Simulation summary

crystal, space group, system, functional, remark, result, measured
CaZn₄Cu, Cmmm, -, GGA-PBEsol, -, density of states within about 0.4 eV of the Fermi energy 0.394 states/eV per atom, -
Ba3NAs, Pm-3m, -, r²SCAN, -, average volume per atom 31.7 Å³/atom, -
MoWS4, P-6m2, under -1% of biaxial strain in the (0001) plane, rev-vdW-DF2, -, calculated largest energy gap near the Fermi level 0.941 eV; calculated occupied-unoccupied gap 0.941 eV, "unstrained MoWS4 (alloy, P63/mmc): band gap = 1.4 eV (photoluminescence at ambient conditions)"
pseudobrookite MgTi₂O₅, -, -, GGA-PBEsol, -, calculated E_gap 2.79 eV, band gap = 3.6 eV (298 K)
B20 CoSi(001) surface, P2₁3, thickness t = 8.8 Å, GGA-PBEsol, -, surface energy σ 2.24 J/m^2, -
MgPtTiO₄, Imma, -, GGA-PBEsol, -, unit cell dimension a 5.710 Å; lattice parameter b 5.909 Å; c 9.838 Å; theoretical density 6.628 g/cm^3; average nearest-neighbor distance ⟨dNN⟩ 1.991 Å; mean bond length at the Ti site for 6-fold coordination 2.000 Å, -
AuScSSe, P3m1, "sheet, 1 layer", rSCAN, doubtful: it includes the strain energy of another functional's geometry, formation enthalpy -1.04 eV/atom, -
corundum-type In2O3, R-3c, "(0001) surface, 7.4 Å film", CHGNet 0.3.0 (machine-learned potential), -, surface energy σ 0.75 J/m^2, -
Si₃GeSn₂(11-20) surface, P3m1, "film thickness: 8.4 Å, termination: H", GGA-PBE, -, ionization energy 4.68 eV, -
ordered In₀.₂Ga₀.₈As, I-4, -, GGA-PBEsol, -, lowest q = 0 optical phonon frequency ν_opt (minus sign if imaginary) 74.46 cm⁻¹, -
LiSbTe2, P-3m1, "(10-10) surface, 7.4 Å film", optB88-vdW, -, calculated direct band gap 1.042 eV, -
Sn, Fm-3m, -, LDA, -, average volume per atom 26.0 Å³/atom, "Sn (I41/amd): volume = 27.06 Å³/atom (298 K, diffraction)"
β-Si₃N₄, P6₃/m, "neutral N vacancy (site 2 of 2), N-rich limit, 28-atom supercell", LDA, doubtful: it includes the strain energy of another functional's geometry, E_f 6.15 eV, -
α-Ti, P6₃/mmc, -, GGA-PBEsol, -, density of states within about 0.4 eV of the Fermi energy 1.205 states/eV per atom, -
SnSi₂Ge₃, P3m1, "Bi at the Ge position (next to 4 Si), site fraction 1/12", GGA-PBEsol, doubtful: it includes the strain energy of another functional's geometry, energy of substitution 1.12 eV, -
TlLiIBr, R3m, -, GGA-PBEsol, -, average volume per atom 29.7 Å³/atom, -